compound  symmetry  system  experimental value  theory  remark  result
BiIn₄Sb₃  I4mm  at 2 gigapascals  -  PBEsol  -  density of states within about 0.2 eV of the Fermi level 0.304 states/eV per atom
B1 CaO  -  -1.5% uniaxial strain parallel to [110]  -  PBEsol  -  energy relative to the unstrained cell 1.909 meV/atom; uniaxial stress, positive in tension -2.983 GPa
SnAg₃NaSe₄  P-43m  -  -  WC  -  calculated band gap 0.34 eV
HfZr2SiC4  P3m1  -  -  HSE06  -  calculated band gap 1.40 eV
Ag2WS4  I-42m  -  -  rVV10  -  lowest optical phonon at the zone centre (negative if imaginary) 41.77 cm⁻¹
HfAg₃KSe₄  P-43m  -  -  GAM  -  hole mass (harmonic mean over directions) 0.827 m_e; shear modulus (Hill average) 5.24 GPa; Young's modulus (Hill average) 14.53 GPa; elastic constant C11 33.68 GPa; elastic constant C12 15.18 GPa
Cs2Li3I5  C2/m  at 2 GPa  -  HSE06  -  calculated band gap 5.03 eV
ordered ScMg₀.₅Zn₀.₅  P4/mmm  -  -  r²SCAN  -  density 3.563 g/cm³; mean distance to the nearest neighbour 2.949 Å; lattice constant a 3.394 Å; lattice constant c 7.267 Å; mean distance from the Mg site to its 8 nearest neighbours 3.148 Å
VGeP  P4/nmm  -  -  r²SCAN  -  lowest optical phonon at the zone centre (negative if imaginary) 121.4 cm⁻¹
HfLi₂Na₂O₄  C2/m  -  -  PBEsol  -  static dielectric constant 10.8
InCd₂KTe₂Se₂  Fmm2  -  -  LDA  -  mean electron effective mass 0.10 m_e
MgCN₂  C2/m  -  -  LDA  -  volume 10.4 Å³/atom
Ag₅Sr  F-43m  at 1.5 gigapascals  -  r²SCAN  -  lowest optical phonon at the zone centre (negative if imaginary) 53.17 cm⁻¹
ZrHf2SSe5  P3m1  -0.5% uniaxial strain along [11-20]  -  rVV10  -  lowest optical phonon at the zone centre (negative if imaginary) 18.13 cm⁻¹
Mg3RhGa2  Immm  +2% uniaxial strain along [100]  -  r²SCAN+SOC  -  calculated band gap 0.00 eV
Cr₂MnS₄  P-1  cell parameters taken from MnCr₂Se₄  unstrained Cr2MnS4 (Fd-3m): saturation moment per atom = 0.1857 μB (powder, 4.2 K, magnetisation)  HSE06  doubtful  net magnetic moment 0.00 μB/atom